Simulation summary

r2SCAN predicts that rock-salt CdS (Fm-3m) has a volume per atom of 20 Å³/atom. Experiment gives CdS (F-43m) a volume of 24.81 Å³/atom (diffraction). r²SCAN-L predicts that Mg3YZn3 (P63/m) (remark: doubtful: it includes the strain energy of another functional's geometry) has a formation enthalpy of -0.2 eV/atom. PBEsol predicts that an Al_{Si} center in Ti5Si2Bi (Fmmm) (1 in 8) has a density of states within about 0.4 eV of the Fermi energy of 1.052 states/eV per atom. r2SCAN gives a neutral Vac_{Pd} center (site 3 of 3) in V3Pd5 (Cmmm) (32-atom cell) (remark: doubtful: the cells may be in different spin or electronic states, so their differences needn't come from the stated change) an average outward displacement of the defect's nearest neighbors of -0.046 angstrom and a maximum atomic displacement in the host lattice of 0.153 angstrom. r²SCAN+D3(BJ)-ATM predicts that a neutral V_{C} center (site 2 of 3) in Sn2Si4C5Ge (P2) (48-atom cell, from the pure elements) has a ΔE_f of 1.5 eV. r2SCAN gives HfIrSb (P-42m) a bulk modulus of 155 GPa. rVV10 gives Te4AsP3S2 (Cm) a mean interatomic distance between arsenic and its 6 nearest neighbouring atoms of 2.920 angstrom and a mean interatomic distance between phosphorus and its 6 nearest neighbouring atoms of 2.841 angstrom. PBEsol gives a (11-20)-oriented surface of SrMgPd4Sn2 (R-3m) (6.8 Å film) a specific surface energy of 1.0 J/m2. HSE06 predicts that a (110)-oriented surface of LaScPd2 (P4/mmm) (11.9 Å film) has a calculated E_g of 0.0 eV. PBEsol gives HfZrPd2Cu2In2 (P-4m2) a density of states within about 0.4 eV of the Fermi energy of 0.414 states/eV per atom and an alloy formation enthalpy from the F-43m parent compounds ZrPdCuIn and HfPdCuIn of -0.988 meV per atom. SevenNet-l3i5+D3(BJ) (machine-learned potential) gives a (11-20)-oriented surface of Eu2H3Br (P-3m1) (7.9 Å film) a specific surface energy of 0.6 J/m2. MS1 gives Sc2Pt4AlSi3 (P-4m2) a density of states within about 0.4 eV of the Fermi energy of 0.493 states/eV per atom. optPBE-vdW predicts that a (11-20)-oriented surface of Hf4SnC2Se (P-6m2) (5.0 Å film) has an E_vac − E_F of 3.8 eV. PBEsol predicts that a (10-10)-oriented surface of YScIr (P-62m) (12.2 Å film) has a specific surface energy of 1.2 J/m2. r2SCAN predicts that a (100)-oriented surface of Ti2NbCN2 (I4mm) (9.1 Å film) has a density of states within about 0.2 eV of the Fermi energy of 0.408 states/eV per atom. HSE06 predicts that HfTaB4 (P6/mmm) has a calculated E_g of 0.0 eV. r2SCAN gives a (010)-oriented surface of La6GeTe3S2 (C2/m) (19.3 Å film) an E_vac − E_F of 2.4 eV. PBEsol+DMFT gives a neutral Cr vacancy in Ti3CrN4 (Pmmm) (32-atom cell) a largest screened d-shell local moment in the paramagnetic phase of 1.784 μB and a largest instantaneous d-shell moment m_inst of 2.388 μB. r²SCAN+D3(BJ) gives a neutral Vac_{N} center in V2ZnN (R-3m) (28-atom cell, from the pure elements) a ΔE_f of 3.1 eV. PBEsol predicts that the (100) surface of SrFe2NAs (Cmcm) (5.8 Å film) has a density of states within about 0.2 eV of the Fermi energy of 1.012 states/eV per atom, a spin polarization around the Fermi energy of -36.13 % and a maximum site-projected spin moment of 0.823 μB. HSE06+D3(BJ) predicts that HfSnPtSe6 (R3) has a calculated E_g of 1.4 eV. r²SCAN+SOC predicts that a (11-20)-oriented surface of BaAgP (P63/mmc) (6.6 Å film) has a CBM depth below vacuum of 3.2 eV. r2SCAN predicts that the (100) surface of SrPdCuGe2 (I-4m2) (4.3 Å film) has a specific surface energy of 1.0 J/m2. r2SCAN predicts that SrBe2PAs (I4mm) has a m_e* of 0.57 m_0. r2SCAN gives HfTa2WC4 (R3m) a density of states within about 0.4 eV of the Fermi energy of 0.291 states/eV per atom. HSE06 predicts that a (010)-oriented surface of ScO2 (C2/m) (10.1 Å film) has an average nearest-neighbor distance ⟨d_NN⟩ of 1.839 angstrom, a separation of the film's two opposite outermost atomic planes of 8.538 angstrom and a minimum nearest-neighbour distance of 1.417 angstrom. HSE06 gives a (11-20)-oriented surface of Sc3S2 (R-3m) (5.3 Å film) an E_vac − E_F of 3.0 eV. r2SCAN gives a neutral V_{Mo} center (site 3 of 4) in NbMo15 (Pm-3m) (32-atom cell) an average outward displacement of the defect's nearest neighbors of -0.006 angstrom and a maximum atomic displacement in the host lattice of 0.038 angstrom. LDA predicts that Li2TlI3 (P-4m2) has a volume per atom of 31 Å³/atom. r²SCAN+D3(BJ) predicts that a nanosheet of SnAu2F8 (P-1) (1 layer) has a CBM depth below vacuum of 7.2 eV. PBEsol gives a Pb_{Al} center in full-Heusler ScAu2Al (1 in 8) a substitutional energy of 1.0 eV. HSE06 gives the (010) surface of ScTa2Ru (Immm) (9.0 Å film) an E_vac − E_F of 4.5 eV.